DFT results

Compound & Space group & Case & Functional & Remark & Result & expt. \\
\hline
ordered Ba$_{0.75}$Ca$_{0.25}$S & Cmmm & - & GLLB-SC & doubtful & hole eff. mass (directional harmonic avg.) 0.662 m_e & - \\
IrCo2Al2Ga & I4/mmm & - & GGA-PBEsol & - & bulk modulus 211 GPa & - \\
Mo$_4$NbSi & Amm2 & - & HISS & - & lowest q = 0 optical phonon frequency ν$_{opt}$ (minus sign if imaginary) 121.5 cm⁻¹ & - \\
MgSrSe$_4$ & I222 & - & GGA-PBEsol & - & lowest q = 0 optical phonon frequency ν$_{opt}$ (minus sign if imaginary) 59.48 cm⁻¹; ⟨ε$_∞$⟩ 8.605; mean long-wavelength refractive index 2.933 & - \\
InAs & Pa$\bar{3}$ & - & GGA-PBEsol & - & volume per atom 25.6 A^3/atom & InAs (F-43m): volume 27.79 Å³/atom (diffraction) \\
Zn$_2$Fe$_2$OSe$_3$ & C222 & - & GGA-PBEsol & - & DOS within ~0.4 eV of E$_F$ 0.725 states/eV per atom; G$_H$ 19.09 GPa; VRH Young's modulus 52.62 GPa; highest phonon frequency at q = 0 for the cell used in the calculation 377.3 cm⁻¹; max. atomic spin moment m$_s$ 2.675 μB; Poisson's ratio (Voigt–Reuss–Hill average) 0.379 & - \\
FeMoCr$_2$ & Fm$\bar{3}$m & - & r²SCAN & not the ground state; doubtful & volume per atom 12.9 A^3/atom & - \\
Ga$_3$NiY$_3$Si$_2$ & P$\bar{6}$2m & - & SevenNet-0 (machine-learned potential) & - & formation energy -0.70 eV/atom & - \\
Bi$_2$Sb$_4$As$_3$Se$_3$ & P$\bar{1}$ & - & HSE & - & DOS within ~0.4 eV of E$_F$ 0.378 states/eV per atom & - \\
ordered Mg$_{0.25}$Cd$_{0.75}$S & P3m1 & - & r²SCAN & - & ρ$_{calc}$ 4.112 g cm⁻³; mean distance to the closest neighbouring atom 2.509 Å; unit-cell parameter a 4.129 Å; lattice parameter c 13.40 Å; average distance from the S site to its 4 nearest neighbors 2.524 Å & - \\
Ge$_2$Sn$_4$Se$_5$Te & P3m1 & biaxially strained by -0.5% in the (11$\bar{2}$0) plane & TPSS & - & E(ε) − E(0) 0.336 meV per atom; average in-plane stress (tensile positive) -0.406 GPa & - \\
Sr2MgO2ClBr & I4mm & - & MS1 & - & formation energy -2.67 eV/atom & - \\
InAl2BN4 & P-42m & +1.2% uniaxial strain along [001] & PET-OMAD-S (machine-learned potential) & - & E(ε) − E(0) 0.876 meV per atom; uniaxial stress (tension positive) 2.347 GPa & - \\
ordered Cd$_{0.25}$Hg$_{0.25}$Zn$_{0.5}$Se & P$\bar{4}$2m & - & AM05 & - & volume per atom 25.5 A^3/atom & - \\
InGa3Sb4 & Cm & - & GGA-PBEsol & without LO-TO splitting & top zone-centre optical mode 215 cm⁻¹ & - \\
ThLi$_2$GeSeS$_3$ & Pm & - & r²SCAN & - & conduction-band effective mass 0.75 m_e & - \\
Tl$_3$KSr$_2$O$_4$ & Cm & - & rVV10 & - & formation energy -1.75 eV/atom & - \\
Co$_5$Ti & Cmmm & - & SOGGA11 & - & computed band gap 0.00 eV & - \\
GaAuYLi & F$\bar{4}$3m & - & GGA-PBEsol & - & formation energy -0.66 eV/atom & - \\
RuV$_2$ & C2/m & - & WC & - & DOS within ~0.4 eV of E$_F$ 0.805 states/eV per atom & - \\
ZnPdPt & I4mm & - & DFT-LDA & - & volume per atom 13.7 A^3/atom & - \\
Al$_6$VMo & P4/mmm & - & r²SCAN & - & formation energy -0.32 eV/atom & - \\
InAu & P6$_3$/mmc & - & DFT-LDA & - & volume per atom 21.1 A^3/atom & - \\
CuPt$_2$Rh & Pmmm & - & r²SCAN & without LO-TO splitting & top zone-centre optical mode 215 cm⁻¹ & - \\
Ga$_3$Co$_2$Ni & P4/mmm & - & r²SCAN & - & formation energy -0.23 eV/atom & - \\
ScMgNO & P4/mmm & at a pressure of 2.5 GPa & r²SCAN & without LO-TO splitting & top zone-centre optical mode 566 cm⁻¹ & - \\
ZrVLi & P4/nmm & at 2.5 GPa & HSE & - & DOS within ~0.2 eV of E$_F$ 0.591 states/eV per atom & - \\
InAu$_5$Ag & Cm & - & vdW-DF2 & - & volume per atom 21.3 A^3/atom & - \\
CaCu4P2 & R-3m & - & GGA-PBEsol & - & DOS within ~0.2 eV of E$_F$ 0.214 states/eV per atom; G$_H$ 35.94 GPa; VRH Young's modulus 96.77 GPa; C$_{11}$ 204.1 GPa; C$_{12}$ 97.14 GPa; C$_{13}$ 54.63 GPa & - \\
NbW2C2 & R-3m & - & HSE & - & computed band gap 0.00 eV & - \\
AgYBaS$_3$ & Cmcm & - & GGA-PBEsol & - & static dielectric constant κ 16.5 & - \\
zinc blende MgSe & F$\bar{4}$3m & - & M11-L & - & computed band gap 3.45 eV & band gap 4.0 eV (zincblende) \\